hexagonal TeZn (space group P6_3mc), (11-20) face, film 8.7 angstroms in thickness / GGA-PBE / E_vac − E_VBM 5.4 eV; vs observed: TeZn (F-43m): ionisation energy = 5.79 eV
monoclinic Ge2Si2Sn (space group Cm), phosphorus replacing silicon (site 3 of 4), 1 of 12 replaced / DFT-LDA (remark: doubtful) / energy of substitution 0.3 eV
rock-salt BrTl (space group Fm-3m) / GGA-PBEsol / lattice constant a 6.550 Å; vs observed: BrTl (Fm-3m): a = 6.56 Å (film)
BiSbSe2Te, neutral bismuth-on-antimony antisite defect in a sheet, supercell of 20 atoms / PBE0@PBE / E_vac − E_VBM 6.1 eV